Simulation summary

According to SCAN, the neutral oxygen vacancy (4-fold site) in ordered Hf₀.₇₅Ti₀.₂₅O₂ (space group #121) (24-atom supercell) has a calculated max. energy gap near E_F of 2.846 eV and a calculated highest occupied to lowest unoccupied eigenvalue gap of 0.717 eV. At the HSE06+D4 level, NiAs-type BaO (space group P63/mmc) shows a calculated max. energy gap near E_F of 3.806 eV and a calculated highest occupied to lowest unoccupied eigenvalue gap of 3.806 eV. Measurements on BaO (rocksalt, Fm-3m) find a band gap of 4.0 eV. According to RPBE, Y2TaNbO8 (space group C2) has a calculated max. energy gap near E_F of 3.676 eV and a calculated highest occupied to lowest unoccupied eigenvalue gap of 3.676 eV. According to PBE+D3, substitutional chlorine on the oxygen site (site 3 of 8) in ordered Sn₀.₅Si₀.₅O₂ (space group #4) (1 out of 16) has a calculated max. energy gap near E_F of 2.793 eV and a calculated highest occupied to lowest unoccupied eigenvalue gap of 0.000 eV. According to hybrid DFT (HSE06), SnCs₂BrI₅ (space group #107) has a calculated max. energy gap near E_F of 2.180 eV and a calculated highest occupied to lowest unoccupied eigenvalue gap of 0.843 eV. As measured, SnCs2BrI5 (alloy, Fm-3m) has an optical gap of 1.38 eV (film, UV-vis-NIR absorption edge). At the DFT (r2SCAN) level, a neutral P-on-Ga antisite in In3AlGa2P6 (space group P31m) (36-atom cell) shows a calculated max. energy gap near E_F of 0.579 eV and a calculated highest occupied to lowest unoccupied eigenvalue gap of 0.579 eV. At the HSE06@PBE level, nitratine (nitrate of soda) (space group #167) shows a calculated max. energy gap near E_F of 5.196 eV and a calculated highest occupied to lowest unoccupied eigenvalue gap of 5.196 eV. At the RPBE level, substitutional oxygen on the nitrogen site (site 1 of 2) in β-trigermanium tetranitride (doped with 12.5% oxygen) shows a calculated max. energy gap near E_F of 1.093 eV and a calculated highest occupied to lowest unoccupied eigenvalue gap of 0.000 eV. According to DFT-PBE, neutral magnesium on the tin site in Sn₂MgBr₆ (space group #162) (27-atom supercell) has a calculated max. energy gap near E_F of 1.935 eV and a calculated highest occupied to lowest unoccupied eigenvalue gap of 1.935 eV. According to optB88-vdW, substitutional oxygen on the nitrogen site (4-fold site) in NaGe₂N₃ (space group #36) (1 out of 18) has a calculated max. energy gap near E_F of 1.945 eV and a calculated highest occupied to lowest unoccupied eigenvalue gap of 0.000 eV. At the hybrid DFT (HSE06) level, substitutional gallium on the platinum site in vacancy-ordered double perovskite cesium hexaiodoplatinate(IV) (1 out of 4) (remark: doubtful: the k-mesh, or the interpolation on it, may be too coarse) shows a calculated max. energy gap near E_F of 0.751 eV, a total magnetization of the cell of 1 Bohr magnetons and a max. atomic spin moment m_s of 0.061 Bohr magnetons. When undoped Cs2PtI6 (Fm-3m) is measured, the band gap is 1.3 eV (powder, experimental gap). At the hybrid DFT (HSE06) level, a neutral O interstitial in CdZnO2 (space group Pmn21) (32-atom cell) shows a calculated max. energy gap near E_F of 1.876 eV and a calculated highest occupied to lowest unoccupied eigenvalue gap of 1.876 eV. According to DFT-PBEsol, substitutional aluminum on the germanium site in ordered Sn₀.₂₅Ge₀.₅Si₀.₂₅O₂ (space group #5) (1 out of 4) has a calculated max. energy gap near E_F of 2.880 eV and a calculated highest occupied to lowest unoccupied eigenvalue gap of 0.120 eV. At the DFT-PBEsol level, neutral arsenic on the antimony site (site 2 of 2) in ordered Ga₀.₂₅Al₀.₇₅Sb₀.₅As₀.₅ (space group #6) (32-atom supercell) shows a calculated max. energy gap near E_F of 0.294 eV and a calculated highest occupied to lowest unoccupied eigenvalue gap of 0.294 eV. According to HSE06@PBE, β-trisilicon tetranitride (space group #176) has a calculated max. energy gap near E_F of 5.810 eV and a calculated highest occupied to lowest unoccupied eigenvalue gap of 5.810 eV. Experiment gives Si3N4 (amorphous) a band gap of 5.0 eV (approximate value). At the HSEsol level, SnSi₂N₄ (space group #11) shows a calculated max. energy gap near E_F of 3.632 eV and a calculated highest occupied to lowest unoccupied eigenvalue gap of 3.632 eV.